DFT results

- BaSr5Si2O10 (Fmm2): optB88-vdW (remark: doubtful: it includes the strain energy of another functional's geometry) enthalpy of mixing ΔH$_{mix}$ from the I4/mcm end members Ba$_{3}$SiO$_{5}$ and Sr$_{3}$SiO$_{5}$ 21.43 meV/atom
- InGa2AlP4 (C2/m): r2SCAN meta-GGA mean distance between the phosphorus site and the 6 closest atoms 2.613 Å
- Ti3NbN4 (Pmm2): DFT (PBEsol) bulk modulus B 285 GPa
- KNa$_{3}$S$_{2}$ (P$\bar{4}$m2): DSH calculated smallest direct gap 4.570 eV
- In$_{4}$AsPBi$_{2}$ (I$\bar{4}$), (001) biaxial strain, ε = +1.5%: N12 volume per atom 32 Å³ per atom
- CsYLuF$_{7}$ (Amm2): PET-MAD-S 1.6+D3(BJ) (machine-learned potential) volume per atom 17 Å³ per atom
- Fr$_{2}$CaCl$_{4}$ (I4/mmm): DFT (PBEsol) (remark: doubtful) directional harmonic mean hole mass ⟨1/m$_{h}$*⟩⁻¹ 2.392 m₀
- Hf$_{5}$Ga$_{2}$C$_{3}$ (R$\bar{3}$m), at 8 gigapascals: HSE06 hybrid DFT electronic DOS in a window of about ±0.2 eV centered on the Fermi energy 0.208 states/eV per atom
- AgHfPO$_{5}$ (C2/c): r2SCAN meta-GGA volume per atom 13 Å³ per atom
- InGaTe (P3m1): DFT-LDA bulk modulus B 41 GPa
- TiRhCuGa (F-43m): r2SCAN meta-GGA volume per atom 14 Å³ per atom
- MgZnO$_{2}$ (P3m1), under uniaxial strain of +1.5% in the [0001] direction: r2SCAN meta-GGA unit-cell parameter a 3.248 Å, c lattice constant 5.207 Å, ρ 4.249 g cm⁻³, ⟨d$_{NN}$⟩ 1.974 Å, minimum first-shell distance around Zn 1.985 Å, longest Zn–neighbour distance in the first coordination sphere 1.988 Å
- WNi$_{6}$Sn (P4/mmm): rVV10 volume per atom 13 Å³ per atom
- Hf2SnSb3 (P-4m2): MACE-MPA-0 (machine-learned potential) volume per atom 23 Å³ per atom
- Ba₂CdWO₆ (I4/m, tetragonal), at 6 GPa: N12-SX volume per atom 14 Å³ per atom
- ScTi2TaO8 (I-4m2): DFT-LDA (remark: doubtful: it includes the strain energy of another functional's geometry) heat of formation -3.3 eV atom⁻¹
- Zr$_{2}$Co$_{2}$BiSb (P$\bar{4}$m2), SL with (m, n) = (2, 2): DFT (PBEsol) heat of formation -0.7 eV atom⁻¹
- Zr$_{3}$S$_{2}$ (I4/mmm): rVV10 volume per atom 20 Å³ per atom
- Mg$_{4}$Sn$_{3}$GeP$_{8}$ (P1): DD-PBE0 calculated smallest direct gap 2.196 eV
- TiNb$_{2}$Mo$_{3}$ (Cmmm): r²SCAN+SOC electronic DOS in a window of about ±0.2 eV centered on the Fermi energy 1.051 states/eV per atom
- AlCl₃ (R-3), at 4.5 GPa: DFT-LDA lowest zone-centre optic mode frequency (negative when imaginary) 138.5 cm-1
- V6CN2 (P-31m): DFT-LDA electronic DOS in a window of about ±0.2 eV centered on the Fermi energy 0.526 states/eV per atom
- Mn4Pt3Ni (P4/mmm): HISS electronic DOS in a window of about ±0.2 eV centered on the Fermi energy 0.183 states/eV per atom, DOS spin polarization near E$_{F}$ 3.43 %, maximum site-projected spin moment 4.425 Bohr magnetons
- BaMgS$_{2}$ (Cmcm): r2SCAN meta-GGA volume per atom 26 Å³ per atom
- TiAgZnGa (Pmmm): PET-OMat-S (machine-learned potential) volume per atom 16 Å³ per atom
- Cs$_{3}$K$_{2}$AuSb$_{2}$ (R$\bar{3}$m): rVV10 directional harmonic mean hole mass ⟨1/m$_{h}$*⟩⁻¹ 0.935 m₀
- AuCu3O2 (P2): r²SCAN+rVV10 volume per atom 14 Å³ per atom
- Ta$_{6}$Zn$_{2}$GaAl$_{3}$ (C2): DFT (PBEsol) heat of formation -0.2 eV atom⁻¹
- CdZn3SiO6 (R3m): r2SCAN meta-GGA ρ 5.776 g cm⁻³, ⟨d$_{NN}$⟩ 1.933 Å, unit-cell parameter a 3.178 Å, c lattice constant 42.65 Å, mean distance between the silicon site and the 7 closest atoms 1.980 Å
- Cu3Au-type VPt$_{3}$: DFT (PBEsol) lowest zone-centre optic mode frequency (negative when imaginary) 114.2 cm-1
- In$_{2}$SMoO$_{8}$ (Cmmm): r2SCAN meta-GGA heat of formation -1.4 eV atom⁻¹
- zinc-blende ZnS, (111) biaxial strain, ε = -0.5%: DFT-LDA volume per atom 19 Å³ per atom; vs measured: unstrained ZnS (F-43m): volume 19.09 Å³/atom (diffraction)